Calculated properties

formula  symmetry  system  method  remark  result  measured
S4 Sn1 Ti1  Pc  -  SevenNet-l3i5 (machine-learned potential)  -  bulk modulus 54 GPa  -
L12 Ni₃Al  -  -  WC  -  net spin moment 0.18 μB/atom  saturation moment per atom 0.0575 μB (L12)
Al2NP  P3m1  on the lattice of Ga2NP  rVV10  -  calculated bandgap 0.00 eV  -
Ge2SSe  P21/c  -  rVV10  -  calculated bandgap 1.06 eV  Ge2SSe (alloy, Pnma): band gap 1.28 eV (optical absorption)
delafossite CuTaN₂  -  -2% axial strain in the [11̄00] direction  GLLB-SC  -  calculated minimum direct band gap 2.018 eV  -
gamma-GaSe  -  under biaxial strain of -1.2% in the (0001) plane  PET-OMAD-S+D3(BJ) (machine-learned potential)  -  atomic volume 22.4 A^3/atom  unstrained GaSe (P63/mmc): volume 24.24 Å³/atom (diffraction)
Ge1 O4 Si1  Cmmm  -  GW (G₀W₀@LDA)  -  calculated minimum direct band gap 5.475 eV  -
Bi2 Ge1 Te4  -  isolated sheet, in-plane εxx = εyy = +1%  HSE06  doubtful: the step to a band edge, which was taken from another method's bands, may not hold here  calculated bandgap 0.55 eV  -
rock-salt LaSe  Fm-3m  -  PBEsol  -  C44 16.29 GPa; isotropic Poisson ratio (VRH) 0.307; polycrystalline longitudinal sound velocity 4.330 km s⁻¹; transverse sound velocity vt of the polycrystalline aggregate 2.286 km s⁻¹; Debye temperature from elastic constants 252.8 K  Debye temperature 231 K (calorimetric, low-temperature specific heat)
Al3 N8 Sc3 Y2  Cm  under biaxial strain of -0.8% in the (010) plane  PET-OMat-S+D3(BJ) (machine-learned potential)  -  strain energy per atom 1.517 meV per atom; average in-plane stress (σxx + σyy)/2 (tensile > 0) -2.781 GPa  -
C1 Ca1 N2  R3̄m  -  GW (G₀W₀@PBE)  -  calculated minimum direct band gap 6.086 eV  -
Sr3ZrTi2O9  P4/mmm  -  PBEsol  -  E_form -3.29 eV per atom  -
Hf1 Nb2 O8 Zr1  P4̄m2  ε_biax = +3% in the (001) plane, all other strains zero  PBE  doubtful  electronic density of states near the Fermi level (within about 0.4 eV) 0.503 states/eV per atom  -
monoclinic Ga₂O₃  -  under biaxial strain of -1% in the (100) plane  PET-OMAD-S (machine-learned potential)  -  strain energy per atom 1.548 meV per atom; average in-plane stress (σxx + σyy)/2 (tensile > 0) -2.361 GPa  -
C2 I1 Lu3  P3̄m1  -  r²SCAN  -  E_form -0.91 eV per atom  -
Al1 As1 B3 N3  P3m1  under 1 GPa pressure  r2SCAN+rVV10  -  electronic density of states near the Fermi level (within about 0.2 eV) 0.198 states/eV per atom  -